According to HSE06, GaBiSbInO6 [R3] (at 2 GPa) has a volume of 13.5 Å³ per atom.
At the r2SCAN level, wurtzite-derived Mg2PN3 (+0.5% uniaxial strain along [001]) shows a lowest optical phonon at the zone centre (negative if imaginary) of 239.4 cm⁻¹, a mean electronic relative permittivity of 3.971 and a long-wavelength refractive index (mean over directions) of 1.993.
According to SCAN, Ta3Nb2CN4 [P-6m2] has a density of states within about 0.2 eV of the Fermi level of 0.288 states/eV per atom.
At the r2SCAN level, AuCu2Sn [I-4m2] shows a volume of 15.7 Å³ per atom.
At the BEEF-vdW level, BaHfV2O8 [P-3m1] shows a volume of 17.2 Å³ per atom.
At the MACE-MPA-0 (machine-learned potential) level, Pb3S2Se [I4/mmm] shows a lowest optical phonon at the zone centre (negative if imaginary) of -28.34 cm⁻¹.
According to HSE06, Ca2ZnGa3Al4 [P-4m2] has a volume of 20.1 Å³ per atom.
At the HLE16 level, YTl2BiSe4 [P2/m] shows an electron effective mass of 0.29 electron masses.
According to vdW-DF2, CuIn2AsS2 [I-4m2] has a shear modulus (Hill average) of 20.18 GPa, a Young's modulus (Hill average) of 52.68 GPa, an elastic constant C11 of 79.97 GPa, an elastic constant C12 of 21.17 GPa, an elastic constant C13 of 36.45 GPa and an elastic constant C33 of 59.02 GPa.
According to PET-OMAD-S (machine-learned potential), SrBa2Br5Cl [Cm] has a formation energy of -2.36 eV per atom.
At the r²SCAN+rVV10 level, ZrSn3S3Se5 [P3m1] shows a hole mass (harmonic mean over directions) of 0.624 m_e.
According to B3PW91, CuInSSe [I212121] (-1.5% uniaxial strain along [001]) has a volume of 23.2 Å³ per atom.
At the r2SCAN level, K2HOCl [P21/m] shows a mean electronic relative permittivity of 2.276 and a long-wavelength refractive index (mean over directions) of 1.509.
According to HSE06, AgTlSe [Pnma] (-0.8% biaxial strain in the (010) plane) has a calculated band gap of 1.12 eV.
At the HSE06 level, Fe2IrZn [P4/mmm] shows a calculated band gap of 0.00 eV.
At the HSE06 level, BaSrB2S5 [P1] shows a calculated smallest direct gap of 3.562 eV.
At the optPBE-vdW level, lithium hydroselenide [Ama2] shows a volume of 18.7 Å³ per atom.
According to r2SCAN, ordered Ga0.75Al0.25As0.5Sb0.5 [P3m1] (-1% biaxial strain in the (11-20) plane) (remark: without LO-TO splitting) has a highest zone-center phonon of 361 cm⁻¹.
According to r²SCAN+SOC, Hf2CS [R-3m] has a volume of 15.0 Å³ per atom.
At the HISS level, AgTlInAlF6 [F-43m] shows a volume of 15.6 Å³ per atom.
Experiment gives HfO2 (P21/c) a volume of 11.53 Å³/atom (diffraction). According to MACE-MPA-0 (machine-learned potential), hafnium dioxide [Pa-3] has a volume of 11.5 Å³ per atom.
According to r2SCAN, Zr5Hg [P4/mmm] (on the lattice of Zr5Zn) has a lowest optical phonon at the zone centre (negative if imaginary) of 61.55 cm⁻¹.
At the PBEsol level, ordered NaInSi0.5Ge1.5O6 [P1] shows a transverse speed of sound in a polycrystal of 2.949 km/s and an elastic Debye temperature of 423.4 K.
According to SevenNet-0 (machine-learned potential), La2GaAl2Ge [P-6m2] (+1% biaxial strain in the (0001) plane, other dimensions held) has an energy relative to the unstrained cell of 2.555 meV/atom and a mean in-plane stress, positive in tension of 1.633 GPa.